{"formula": "Sb4SSeTe4", "sg": "Cm", "xc": "r2SCAN+D3(BJ)", "E_form [eV per atom]": -0.16}
{"formula": "2H-TaS2", "sg": "P63/mmc", "xc": "r2SCAN+rVV10", "remark": "doubtful: it includes the strain energy of another functional's geometry", "E_form [eV per atom]": -1.26, "experiment": "formation enthalpy -354 kJ/mol (powder, Kubaschewski's thermochemical tables)"}
{"formula": "LaCrSi", "sg": "P4/nmm", "xc": "DFT-LDA", "remark": "doubtful: it includes the strain energy of another functional's geometry", "E_form [eV per atom]": -0.20}
{"formula": "TlNiInF6", "sg": "P312", "xc": "DFT-LDA", "remark": "doubtful: it includes the strain energy of another functional's geometry", "E_form [eV per atom]": -2.15}
{"formula": "ZrAg3", "sg": "P4/nmm", "xc": "r2SCAN meta-GGA", "E_form [eV per atom]": -0.03}
{"formula": "Na2LiFeH6", "sg": "Fm-3m", "xc": "PET-OMat-S (machine-learned potential)", "E_form [eV per atom]": -0.19}
{"formula": "ordered Mg0.125Cd0.875Te", "sg": "I-42m", "xc": "PET-OMAD-S (machine-learned potential)", "E_form [eV per atom]": -0.43}
{"formula": "In4Ga2N3As3", "sg": "P-4m2", "xc": "LAK", "remark": "doubtful: it includes the strain energy of another functional's geometry", "E_form [eV per atom]": -0.10}
{"formula": "Sr2B2SiO7", "sg": "P-42_1m", "xc": "SevenNet-0 (machine-learned potential)", "E_form [eV per atom]": -2.83}
{"formula": "EuNi2In2", "sg": "C2/m", "xc": "r2SCAN meta-GGA", "E_form [eV per atom]": -0.34}
{"formula": "Mn2P", "sg": "P63/mmc", "xc": "optB88-vdW", "E_form [eV per atom]": -0.21}
{"formula": "Fe3PtSi4", "sg": "R3", "xc": "LAK", "remark": "doubtful: it includes the strain energy of another functional's geometry", "E_form [eV per atom]": -0.06}
{"formula": "CaSiSeO6", "sg": "P312", "xc": "RPA@r2SCAN", "E_form [eV per atom]": -2.16}
{"formula": "K2PbZn2S4", "sg": "C2/m", "xc": "HSE06 hybrid DFT", "E_form [eV per atom]": -0.96}
{"formula": "KMn2Cl7", "sg": "Cmmm", "xc": "r2SCAN meta-GGA", "remark": "not the ground state", "E_form [eV per atom]": -1.45}
{"formula": "CeCu3B2", "sg": "P6/mmm", "xc": "SOGGA", "E_form [eV per atom]": 0.06}